Computed values

[rigid-ion Morse (force field)] ordered Zr0.5Ti0.5O2 [I-4m2], +1.6% (001) biaxial strain: atomic volume = 13.1 Å³/atom
[PET-MAD-S 1.6 (machine-learned potential)] hcp titanium, +0.5% (0001) biaxial strain: atomic volume = 17.6 Å³/atom [lab value: unstrained Ti (P63/mmc): volume = 17.66 Å³/atom (diffraction)]
[PBEsol] In7PAs5Sb [R3m]: atomic volume = 28.7 Å³/atom
[PET-OMAD-S (machine-learned potential)] ZrRuSi [P-62m], -3% biaxial strain in the (0001) plane: atomic volume = 15.2 Å³/atom [lab value: unstrained ZrRuSi (P-62m): volume = 15.78 Å³/atom (diffraction)]
[GFN1-xTB (tight binding)] HfTi2V3N6 [C2/m], -1% uniaxial strain along [001] (remark: doubtful: it relaxed to a cell whose proportions differ from the given one's by over 8%): atomic volume = 8.5 Å³/atom
[PBEsol] Hf2Zr3CN4 [R-3m], +1% (0001) biaxial strain: atomic volume = 11.9 Å³/atom
[PET-OMat-S (machine-learned potential)] ZnSiS3 [R3c], [0001] axis strained uniaxially by -1%: atomic volume = 17.2 Å³/atom
[PBEsol] 1:2 ordered perovskite barium magnesium niobate, [0001] axis strained uniaxially by -3.6%: atomic volume = 13.3 Å³/atom [lab value: unstrained Ba3MgNb2O9 (P-3m1): volume = 13.65 Å³/atom (diffraction)]
[MACE-MPA-0 (machine-learned potential)] NiTl4 [Im-3m], at 2 GPa: atomic volume = 25.8 Å³/atom
[r2SCAN] ZrW3Si8 [Amm2]: atomic volume = 14.7 Å³/atom
[MACE-MPA-0 (machine-learned potential)] AlScO3 [C2/m]: atomic volume = 11.6 Å³/atom [lab value: AlScO3 (Pnma): volume = 9.30 Å³/atom (283 K, diffraction)]
[SCAN] rock-salt SnTe [Fm-3m]: atomic volume = 31.7 Å³/atom [lab value: volume = 31.45 Å³/atom (diffraction)]
[PBEsol] L12 Pt3Fe: atomic volume = 14.3 Å³/atom [lab value: volume = 14.42 Å³/atom (diffraction)]
[PBE] SiC7 [P-43m]: atomic volume = 6.9 Å³/atom
[PET-MAD-S 1.6 (machine-learned potential)] YPb2 [P6/mmm]: atomic volume = 29.1 Å³/atom [lab value: YPb2 (Cmcm): volume = 27.77 Å³/atom (diffraction)]
[EAM (force field)] Ag [Fm-3m]: atomic volume = 17.1 Å³/atom [lab value: volume = 17.06 Å³/atom (diffraction)]